Computed values

r2SCAN run on hexagonal DyNiZn(20-21) (space group P-62m), spin polarization neglected finished: surface energy = 1.36 J m-2
HSE06 run on forsterite (Mg2SiO4) (space group Pnma) finished: theoretical minimum vertical gap between the valence and conduction bands = 6.73 eV [experiment: band gap = 8.8 eV (forsterite, 298 K, approximate value)]
r²SCAN+rVV10 run on defect chalcopyrite mercury gallium selenide (space group I-4) finished: bulk modulus B = 41 GPa [experiment: bulk modulus = 39 GPa (powder, high-pressure XRD to 13.2 GPa in methanol-ethanol)]
r²SCAN+rVV10 run on tetragonal CuZnAuSiTe4(100) (space group I-4) finished: surface energy = 0.55 J m-2
r2SCAN run on Ti3CSe (space group Cmcm) finished: electrical resistivity of a square nanowire 8 nm wide at room temperature (r2SCAN, with any SOC correction) = 69.7 micro-ohm cm, Drude relaxation time at room temperature (r2SCAN, with any spin-orbit correction) = 12.9 fs, ρph(77 K) from Ziman's formula (r2SCAN, with any SOC correction) = 6.28 micro-ohm cm, unscreened plasma frequency (r2SCAN, spin-orbit corrected where applicable) = 2.47 eV, temperature coefficient of the phonon-limited resistivity at room temperature (r2SCAN, with any spin-orbit correction) = 0.409 % per K, maximum-to-minimum directional resistivity ratio from r2SCAN with any spin-orbit coupling correction = 1.86
r2SCAN run on α-PbO2-type magnesium fluoride(111) finished: surface energy = 0.83 J m-2
TASK run on monoclinic Ba2ZnSi2O7 (space group C2/c) finished: theoretical offset of the lowest direct gap above the band gap from the TASK meta-GGA = 0.13 eV
r²SCAN+rVV10 run on rhombohedral Hg2In2Te (space group R-3m) finished: bulk modulus B = 36 GPa
r2SCAN run on rhombohedral Fe4Co8GaSi3 (space group R-3m) finished: volumetric mass density = 7.96 g/cc, energy above the lowest-energy combination of other phases = -3 meV/atom, cohesive energy of the solid = 4.97 eV per atom, total density of states (TDOS) at EF = 0.15 per eV per atom
r²SCAN+rVV10 run on tetragonal BaAg2SiS4 (space group I-42m) finished: volumetric mass density = 4.68 g/cc, energy above the lowest-energy combination of other phases = -25 meV/atom, cohesive energy of the solid = 4.28 eV per atom
perturbation theory (r²SCAN) run on scheelite calcium tungstate finished: electronic contribution to the dielectric constant as entered in AMSET = 3.6
HSE06 run on rhombohedral ordered Mg0.8Hg0.2S (space group R3m) finished: a-axis lattice thermal conductivity at room temperature (BTE, HSE06) = 11.02 W/(m·K), bb component of the lattice thermal conductivity tensor at room temperature (BTE with HSE06 force constants) = 11.02 W/(m·K), lattice thermal conductivity along the c axis at room temperature (BTE, HSE06) = 1.60 W/(m·K), κ-weighted median phonon MFP (HSE06, BTE, 300 K) = 25.3 nm, average isotopically pure lattice thermal conductivity at room temperature (BTE, HSE06) = 8.21 W/(m·K), four-phonon scattering rate normalized to the total rate for heat-carrying phonons at room temperature (BTE at the HSE06 level) = 17.2 %
r²SCAN, from the Fermi surface run on ThTc2Al10 (space group Cmcm) finished: mean free-carrier plasma frequency ωpl = 2.10 eV
r2SCAN run on Ta3Mo5 (space group Immm) finished: ratio of the second-largest to the largest principal plasma energy = 0.97, flat-surface solar absorptance = 35 %, visible light transmission (VLT) at 10 nm film thickness = 17 %, −ε′/ε″ (633 nm) = 0.12, optical reflectance for 633 nm light = 60 %, reflectivity difference ΔR between polarisations at λ = 633 nm = 4 points
r²SCAN, at 300 K with vibrations run on scheelite-type hafnium germanate finished: r2SCAN volume at room temperature including vibrational effects = 10.42 Å³ per atom [experiment: volume = 10.34 Å³/atom (diffraction)]
derived from HSE06, and from the Bethe-Salpeter equation (on r²SCAN's bands, from G0W0's gap), with any spin-orbit correction run on ZnScGaO4 (space group R3m) finished: optical gap (first bright exciton, SOC-corrected) = 4.46 eV
r²SCAN+rVV10 run on Mg2Cd2TeSe3 (space group C2) finished: volumetric mass density = 4.61 g/cc, energy above the lowest-energy combination of other phases = 47 meV/atom, cohesive energy of the solid = 3.10 eV per atom
HSE06 run on tetragonal CuGa3As2Se2 (space group P-4m2) finished: BTE-calculated κ_latt in the direction of easiest heat flow at room temperature (DFT-HSE06) = 11.51 W/(m·K)
PBEsol run on tetragonal PrSbTe (space group P4/nmm) finished: f-electron excitation energy to the unoccupied bands in the Hubbard-I approximation = 4.5 eV
Boltzmann equation in r²SCAN, with Ba's mass set to 40 run on BaTe2 (space group I4/mcm), temperature: 300, mass of: Ba, mass: 40.0 finished: directionally averaged κL at room temperature from the r2SCAN phonon BTE with one element's mass altered = 1.78 W/(m·K), r2SCAN Boltzmann-transport lattice thermal conductivity κl along the best-conducting direction at room temperature after mass substitution on one element = 1.80 W/(m·K), lattice thermal conductivity along the least conductive direction at room temperature (BTE, r2SCAN, one element's atomic mass modified) = 1.74 W/(m·K), κ_lat anisotropy ratio (max/min) at room temperature from the r2SCAN phonon BTE with mass substitution on a single element = 1.04, isotopically pure average lattice thermal conductivity at room temperature (r2SCAN, BTE, one element's mass changed) = 1.81 W/(m·K), average frequency-normalised phonon broadening at room temperature from Boltzmann transport in r2SCAN with a modified mass for one element = 2.40 %
r2SCAN run on hexagonal CdMoN2(0001) (space group P63/mmc) finished: ionization energy = 4.62 eV
r2SCAN run on defect chalcopyrite cadmium gallium telluride finished: largest principal value of the r2SCAN BTE lattice thermal conductivity tensor at room temperature = 4.04 W/(m·K)
r²SCAN with the coupling to phonons run on orthorhombic Ti2NbAl (space group Cmcm) finished: linear specific heat coefficient γel (r2SCAN, incl. any SOC correction) = 9.22 mJ/(mol K²)
r2SCAN run on monoclinic ordered Hf0.5Ti2.5C2 (space group C2/m) finished: ratio of the second-largest to the largest principal plasma energy = 0.67, flat-surface solar absorptance = 49 %, visible light transmission (VLT) at 10 nm film thickness = 31 %, −ε′/ε″ (633 nm) = 0.00, optical reflectance for 633 nm light = 45 %, reflectivity difference ΔR between polarisations at λ = 633 nm = 11 points
r²SCAN+rVV10 run on tetragonal Ta5W3 (space group P4/mmm) finished: rigidity modulus = 68 GPa, Young's modulus = 187 GPa
r2SCAN run on monoclinic Nb8AlC4 (space group C2/m) finished: formation enthalpy = -0.53 eV per atom
r²SCANh run on trigonal LaSiBO5 (space group P31) (remark: without LO-TO splitting) finished: ω_max(Γ) = 1158 1/cm
BSE on r²SCAN run on alpha-titanium nitride bromide finished: N K-edge linear dichroism = 2.69 Mb, E_CBM − E_peak for the first N K-edge XANES peak (BSE) = -0.5 eV
r²SCAN, with HSE06's ε∞ run on monoclinic Ca5VO6 (space group C2/m) finished: highest Γ-point phonon frequency including LO–TO splitting = 584 1/cm, birefringence in the static limit = 0.041
HSE06 run on trigonal SrTiTeO6 (space group P312) finished: formation enthalpy = -2.32 eV per atom
Meep, on r²SCAN+U with the gap of HSE06 run on calcite-type vanadium borate (space group R-3c) finished: wire-grid extinction ratio (ER) at λ = 193 nm = 12.6 dB, optical transmission through the wire-grid polarizer (WGP) at 193 nm = 49 %
r2SCAN run on Hf6ON2 (space group P-31m), (2-1-11) surface finished: surface energy = 1.79 J m-2